Calculations on HfGeO4 in Cmmm (+2% biaxial strain in the (001) plane) with DFT-PBEsol yield a theoretical energy gap of 1.54 eV.
With WC, we obtain for ZrWN2 in P-6 a theoretical energy gap of 0.00 eV.
With DD-r2SCANH+SOC, we obtain for SrLaAuS3 in Cmcm a theoretical energy gap of 2.84 eV.
Calculations on MgCd2HgSe4 in Amm2 with DFT-HSE06 yield a theoretical energy gap of 1.30 eV.
Experimentally, RuAl (Pm-3m) has a band gap of 0 eV (metallic, no gap). Calculations on RuAl in P4/mmm with PBEsol+DMFT yield a theoretical energy gap of 0.00 eV.
Calculations on Cs2Li2Cd2Te3Se in C2 with DFT-HSE06 yield a theoretical energy gap of 2.38 eV.
Calculations on MgIrAgAl in F-43m (on the lattice of MgIrRhAl) with DFT-HSE06 yield a theoretical energy gap of 0.00 eV.
With PBE0, we obtain for CaFeOTe in P21/m (on the lattice of CaFeOSe) a theoretical energy gap of 3.06 eV.
Calculations on BaSrCdSb2 in Cmc21 with HISS yield a theoretical energy gap of 1.20 eV.
With DFT-HSE06, we obtain for Au5Cu4 in I4/mmm (remark: doubtful: it relaxed to a cell whose proportions differ from the given one's by over 8%) a theoretical energy gap of 0.00 eV.
Calculations on Li4RaSb2 in R-3m with HSEsol yield a theoretical energy gap of 0.96 eV.
Calculations on Cu2CdTiS4 in I-42m (-1.5% uniaxial strain along [100]) with DFT (LDA) yield a theoretical energy gap of 0.62 eV.
With DFT-r2SCAN, we obtain for FrKF2 in R-3m a theoretical energy gap of 5.80 eV.
Calculations on GeSi7 in P-4m2 (+3% biaxial strain in the (001) plane) with DFT-PBEsol yield a theoretical energy gap of 0.00 eV.
Calculations on Pd2AuSn2 in P-3m1 with DFT-HSE06 yield a theoretical energy gap of 0.00 eV.
Measurements on CaFeOSe (orthorhombic layered, corner-shared FeSe2O2 tetrahedra, Pnma) find a band gap of 1.83 eV (single crystal, 300 K, single-crystal optical absorption). Calculations on CaFeOSe in P21 with PBEsol+DMFT yield a theoretical energy gap of 2.12 eV.
Calculations on MoPt3 in P4/mmm with DFT-HSE06 yield a theoretical energy gap of 0.00 eV.
Calculations on HfTaC2 in R-3m with r2SCAN+SOC yield a theoretical energy gap of 0.00 eV.
With DFT-r2SCAN, we obtain for WTe2O8 in P-3m1 a theoretical energy gap of 0.00 eV.
Calculations on YCoP2 in I-4m2 with DFT-HSE06 yield a theoretical energy gap of 0.00 eV.
With B3LYP, we obtain for BeCdSe2 in Pna21 a theoretical energy gap of 3.22 eV.
Calculations on CrRh in P4/mmm with DFT-HSE06 yield a theoretical energy gap of 0.00 eV.
With DFT-HSE06, we obtain for B2 ZrZn (remark: doubtful) a theoretical energy gap of 0.34 eV.
Calculations on ZrVCu in Imma with DFT-HSE06 yield a theoretical energy gap of 0.00 eV.